{"formula": "Co1 Ti1", "sg": "Pm-3m, cubic", "experiment": "Debye temperature = 400 K (from elastic constants, quoted from Siethoff)", "xc": "EAM (force field)", "longitudinal speed of sound in a polycrystal [km/s]": 5.199, "transverse speed of sound in a polycrystal [km/s]": 2.190, "elastic Debye temperature [K]": 304.6}
{"formula": "Hf3InN4", "sg": "Pm-3m", "xc": "DFT-PBE", "longitudinal speed of sound in a polycrystal [km/s]": 5.555, "transverse speed of sound in a polycrystal [km/s]": 3.025, "elastic Debye temperature [K]": 437.6}
{"formula": "ScNi2In", "sg": "Fm-3m", "xc": "PET-OMat-S (machine-learned potential)", "longitudinal speed of sound in a polycrystal [km/s]": 4.984, "transverse speed of sound in a polycrystal [km/s]": 2.534, "elastic Debye temperature [K]": 339.7}
{"formula": "IrCoCuAl", "sg": "F-43m", "xc": "MACE-MPA-0 (machine-learned potential)", "longitudinal speed of sound in a polycrystal [km/s]": 5.066, "transverse speed of sound in a polycrystal [km/s]": 2.482, "elastic Debye temperature [K]": 355.1}
{"formula": "cubic SrSi2", "experiment": "Debye temperature = 380 K (polycrystal, from elastic constants, quoted from Hashimoto et al.)", "xc": "DFT-PBE", "longitudinal speed of sound in a polycrystal [km/s]": 5.371, "transverse speed of sound in a polycrystal [km/s]": 2.967, "elastic Debye temperature [K]": 343.4}
{"formula": "TaFe2", "sg": "Fd-3m", "xc": "MACE-MPA-0 (machine-learned potential)", "longitudinal speed of sound in a polycrystal [km/s]": 4.776, "transverse speed of sound in a polycrystal [km/s]": 2.239, "elastic Debye temperature [K]": 317.4}
{"formula": "Fe1 Ni2 Pt1", "sg": "Pmma, orthorhombic", "xc": "DFT-PBEsol", "longitudinal speed of sound in a polycrystal [km/s]": 5.353, "transverse speed of sound in a polycrystal [km/s]": 2.817, "elastic Debye temperature [K]": 409.9}
{"formula": "O6 Pb1 Sn2 Sr1", "sg": "Fm-3m, cubic", "xc": "MACE-MPA-0 (machine-learned potential)", "longitudinal speed of sound in a polycrystal [km/s]": 5.637, "transverse speed of sound in a polycrystal [km/s]": 3.242, "elastic Debye temperature [K]": 445.8}
{"formula": "Ni3 Pt1", "sg": "Pm-3m, cubic", "case": "on the lattice of Ni3Fe", "xc": "MACE-MPA-0 (machine-learned potential)", "longitudinal speed of sound in a polycrystal [km/s]": 6.310, "transverse speed of sound in a polycrystal [km/s]": 3.157, "elastic Debye temperature [K]": 471.8}
{"formula": "C1 N3 Nb4", "sg": "Pm-3m, cubic", "xc": "SevenNet-l3i5 (machine-learned potential)", "longitudinal speed of sound in a polycrystal [km/s]": 7.157, "transverse speed of sound in a polycrystal [km/s]": 3.322, "elastic Debye temperature [K]": 499.1}
{"formula": "Br3 Cs1 Tl1", "sg": "Pm-3m, cubic", "xc": "SevenNet-0 (machine-learned potential)", "longitudinal speed of sound in a polycrystal [km/s]": 2.380, "transverse speed of sound in a polycrystal [km/s]": 1.227, "elastic Debye temperature [K]": 119.1}
{"formula": "Ga2 Rh1 Ru1", "sg": "Fm-3m, cubic", "xc": "PET-OMAD-S (machine-learned potential)", "longitudinal speed of sound in a polycrystal [km/s]": 5.530, "transverse speed of sound in a polycrystal [km/s]": 2.963, "elastic Debye temperature [K]": 415.8}
{"formula": "C1 N3 V4", "sg": "Pm-3m, cubic", "case": "at 7.5 GPa", "xc": "PET-OMat-S (machine-learned potential)", "longitudinal speed of sound in a polycrystal [km/s]": 9.380, "transverse speed of sound in a polycrystal [km/s]": 4.988, "elastic Debye temperature [K]": 808.7}
{"formula": "Ru5 Ti3", "sg": "Im-3m, cubic", "xc": "SevenNet-l3i5 (machine-learned potential)", "longitudinal speed of sound in a polycrystal [km/s]": 6.067, "transverse speed of sound in a polycrystal [km/s]": 2.707, "elastic Debye temperature [K]": 372.5}
{"formula": "fcc Rh", "experiment": "longitudinal speed of sound = 6.19 km/s (fcc, 293 K), transverse speed of sound = 3.64 km/s, Debye temperature = 512 K (compiled low-temperature limit)", "xc": "MACE-MPA-0 (machine-learned potential)", "longitudinal speed of sound in a polycrystal [km/s]": 6.413, "transverse speed of sound in a polycrystal [km/s]": 3.515, "elastic Debye temperature [K]": 482.4}
{"formula": "rock-salt PbTe", "sg": "Fm-3m, cubic", "experiment": "longitudinal speed of sound = 2910 m/s (300 K, ultrasonic pulse-echo), transverse speed of sound = 1600 m/s (NaCl type), Debye temperature = 125 K (cubic, single crystal)", "xc": "MS2", "longitudinal speed of sound in a polycrystal [km/s]": 3.102, "transverse speed of sound in a polycrystal [km/s]": 1.815, "elastic Debye temperature [K]": 186.3}
{"formula": "Pt1 Sb1 Sc1", "sg": "F-43m, cubic", "case": "on the lattice of ScNiSb", "xc": "MACE-MPA-0 (machine-learned potential)", "longitudinal speed of sound in a polycrystal [km/s]": 5.475, "transverse speed of sound in a polycrystal [km/s]": 2.461, "elastic Debye temperature [K]": 309.6}
{"formula": "Ni4 Si3 Sn1 V4", "sg": "P-43m, cubic", "xc": "PET-OMat-S (machine-learned potential)", "longitudinal speed of sound in a polycrystal [km/s]": 6.400, "transverse speed of sound in a polycrystal [km/s]": 3.464, "elastic Debye temperature [K]": 472.5}
{"formula": "Se4 V2 Zn1", "sg": "Fd-3m, cubic", "xc": "MACE-MPA-0 (machine-learned potential)", "longitudinal speed of sound in a polycrystal [km/s]": 4.207, "transverse speed of sound in a polycrystal [km/s]": 1.973, "elastic Debye temperature [K]": 237.8}
{"formula": "Al2 Ga1 In1 Sb4", "sg": "P1, triclinic", "case": "P1 order with 58% unlike pairs", "xc": "PET-OMat-S (machine-learned potential)", "longitudinal speed of sound in a polycrystal [km/s]": 4.037, "transverse speed of sound in a polycrystal [km/s]": 2.277, "elastic Debye temperature [K]": 238.4}
{"formula": "Al6 As5 P1", "sg": "Pm, monoclinic", "xc": "DFT-PBEsol", "longitudinal speed of sound in a polycrystal [km/s]": 6.069, "transverse speed of sound in a polycrystal [km/s]": 3.404, "elastic Debye temperature [K]": 399.6}
{"formula": "Sc3 Zn1", "sg": "Pm-3m, cubic", "xc": "PET-OMat-S (machine-learned potential)", "longitudinal speed of sound in a polycrystal [km/s]": 4.992, "transverse speed of sound in a polycrystal [km/s]": 2.814, "elastic Debye temperature [K]": 335.4}
{"formula": "rock-salt HfN", "case": "at 10 GPa", "experiment": "HfN (B1, Fm-3m) at ambient pressure: Debye temperature = 421 K (calorimetric, computed per mole of metal atoms only, low-temperature specific heat)", "xc": "CHGNet 0.3.0 (machine-learned potential)", "longitudinal speed of sound in a polycrystal [km/s]": 4.769, "transverse speed of sound in a polycrystal [km/s]": 1.874, "elastic Debye temperature [K]": 282.8}
{"formula": "Cs2NaYCl6", "sg": "Fm-3m", "case": "on the lattice of Cs2NaLaCl6", "xc": "PET-MAD-S 1.6 (machine-learned potential)", "longitudinal speed of sound in a polycrystal [km/s]": 3.034, "transverse speed of sound in a polycrystal [km/s]": 1.807, "elastic Debye temperature [K]": 185.5}
{"formula": "L12 Pt3Cd", "xc": "MACE-MPA-0 (machine-learned potential)", "longitudinal speed of sound in a polycrystal [km/s]": 3.756, "transverse speed of sound in a polycrystal [km/s]": 1.817, "elastic Debye temperature [K]": 238.9}
{"formula": "ordered In0.5Ga0.5Sb", "sg": "F-43m, cubic", "xc": "PET-MAD-S 1.6 (machine-learned potential)", "longitudinal speed of sound in a polycrystal [km/s]": 3.688, "transverse speed of sound in a polycrystal [km/s]": 2.065, "elastic Debye temperature [K]": 215.5}
{"formula": "ordered Zn0.75Cd0.25Te", "sg": "P-43m, cubic", "xc": "Stillinger-Weber (force field)", "longitudinal speed of sound in a polycrystal [km/s]": 3.793, "transverse speed of sound in a polycrystal [km/s]": 1.944, "elastic Debye temperature [K]": 209.4}
{"formula": "NbCo3", "sg": "Pm-3m", "case": "on the lattice of NbRu3", "xc": "MACE-MPA-0 (machine-learned potential)", "longitudinal speed of sound in a polycrystal [km/s]": 3.876, "transverse speed of sound in a polycrystal [km/s]": 2.357, "elastic Debye temperature [K]": 313.9}
{"formula": "Al1 Zr3", "sg": "Pm-3n, cubic", "case": "on the lattice of Nb3Al", "xc": "DFT-PBEsol", "longitudinal speed of sound in a polycrystal [km/s]": 6.379, "transverse speed of sound in a polycrystal [km/s]": 3.205, "elastic Debye temperature [K]": 416.1}
{"formula": "half-Heusler ScNiSb", "xc": "PET-OMat-S (machine-learned potential)", "longitudinal speed of sound in a polycrystal [km/s]": 5.444, "transverse speed of sound in a polycrystal [km/s]": 3.220, "elastic Debye temperature [K]": 398.4}
{"formula": "Sc3GaN4", "sg": "Pm-3m", "case": "on the lattice of Sc3InN4", "xc": "PET-OMAD-S (machine-learned potential)", "longitudinal speed of sound in a polycrystal [km/s]": 8.280, "transverse speed of sound in a polycrystal [km/s]": 5.143, "elastic Debye temperature [K]": 747.1}
{"formula": "fcc Zr", "experiment": "Zr (P63/mmc): longitudinal speed of sound = 4.65 km/s (polycrystal, 293 K), transverse speed of sound = 2.3 km/s; Zr (hexagonal): Debye temperature = 290 K (approximate)", "xc": "DFT-PBEsol", "longitudinal speed of sound in a polycrystal [km/s]": 4.547, "transverse speed of sound in a polycrystal [km/s]": 2.219, "elastic Debye temperature [K]": 263.8}